DFT results

crystal & symmetry & system & theory & result & lab value \\
\hline
Y₂Th₅O₁₃ & P1, #1 & compare: mixture & PBE & equilibrium volume V0 (GGA-PBE) 15.15 A^3/atom; GGA-PBE formation energy E_form -3.750 eV atom⁻¹ & - \\
ZrSiTe & P4/nmm & - & rev-vdW-DF2 & V/N 21.6 A^3/atom & volume 21.66 Å³/atom (295 K, diffraction) \\
Cs₂CdBr₄ & Fd-3m, #227 & - & PBE & enthalpy of formation -1.40 eV atom⁻¹ & - \\
CrTiV₃N₅ & Amm2, #38 & - & PBE & modulus of rigidity 246 GPa; modulus of elasticity in tension 588 GPa & - \\
Pt2SnS6 & P-31m & - & HSE06+D3 & V/N 19.5 A^3/atom & - \\
YPtAl & P-62m, #189 & - & r²SCAN & ρ_calc 8.76 g/cc; signed distance to the hull of all other phases (positive above) 33 meV/atom; cohesive energy of the solid 5.67 eV atom⁻¹; electronic DOS g(EF) 0.65 per eV per atom & - \\
paraelectric SbSI & - & - & HSE06 & calculated minimum direct band gap 2.39 eV & smallest direct gap 1.88 eV (paraelectric, along c, 298 K, E parallel to c, absorption edge) \\
Li₄Rh₉Zn₃Ga₂ & P-3m1, #164 & - & r²SCAN & V/N 12.9 A^3/atom & - \\
NaZnSb & P6₃/mmc, #194 & - & r2SCAN+rVV10 & V/N 25.4 A^3/atom & NaZnSb (P4/nmm): volume 24.61 Å³/atom (diffraction) \\
alpha-Sr₂VO₄ & - & double counting: following, kelvin: 600 & PBEsol+DMFT at 600 K, paramagnetic & paramagnetic DFT+DMFT gap 0.0 eV; DMFT quasiparticle mass enhancement m*/mb 2.6; γ per formula unit (DMFT) 33.8 mJ/(mol K²); largest long-lived local moment along one axis in paramagnetic DMFT 0.8 Bohr magnetons; highest DMFT-calculated instantaneous local moment along the quantization axis 1.56 Bohr magnetons & Sr2VO4 (I4/mmm): band gap 0.2 eV (film, optical conductivity) \\
La₂Ni₈P & Amm2, #38 & - & r²SCAN & ρ_calc 8.13 g/cc; signed distance to the hull of all other phases (positive above) 29 meV/atom; cohesive energy of the solid 4.85 eV atom⁻¹; electronic DOS g(EF) 0.65 per eV per atom & - \\
CaBiO₂I & I4mm, #107 & - & G0W0 with spin-orbit coupling & calculated energy gap 3.23 eV & - \\
Sc₃Cu₄Sn₄ & P-43m, #215 & - & PBE & V/N 21.8 A^3/atom & - \\
AgAl₃Te₅ & Cc, #9 & non-spin-polarized & r²SCAN & calculated minimum direct band gap 1.61 eV & - \\
DyVO4 & I41/amd & - & PBE & V/N 13.6 A^3/atom & volume 13.42 Å³/atom (diffraction) \\
Be₂CrF₇ & R-3m, #166 & - & r2SCAN+U & V/N 14.8 A^3/atom & - \\
CoNbF₆ & Fm-3m, #225 & - & PBE & maximum on-site magnetic moment 2.22 Bohr magnetons; net magnetization 0.18 T; E(lowest non-FM order) − E(FM) 8 meV per magnetic atom & - \\
Li₂FeSiO₄ & P2₁/m, #11 & - & r2SCAN+U & magnetic moment per atom 0.00 μB/atom & - \\
TaW₂Mo₃P₂ & I222, #23 & - & r²SCAN & magnetic moment per atom 0.00 μB/atom & - \\
cubic antiperovskite Ba₃SnO(110) slab & - & - & PBE & WF 1.63 eV & - \\
UO4H2 & Cm & - & the learned potential PET-OMATPES, at its own relaxed structure and not DFT's & equilibrium volume predicted by a machine-learned interatomic potential 10.09 A^3/atom; formation energy from a machine learning potential at its own optimized geometries -2.224 eV atom⁻¹; machine-learned force field energy above the hull of competing phases at MLFF-optimised geometries 84 meV/atom & UO4H2 (Pbca): volume 12.59 Å³/atom (diffraction); UO4H2 (orthorhombic): formation enthalpy -1535 kJ/mol, or -2.273 eV/atom (298 K) \\
BrCl & Cmcm, #63 & - & HSEsol & calculated energy gap 3.13 eV & - \\
Rb₂CuAgC₄ & I4/mmm, #139 & - & DD-r2SCANH with spin-orbit coupling & difference between the lowest direct and fundamental band gaps (E_dir − Eg) in DD-r2SCANH 0.17 eV & - \\
BeP₂O₅F₂ & I2₁3, #199 & - & r²SCAN & calculated minimum direct band gap 7.51 eV & - \\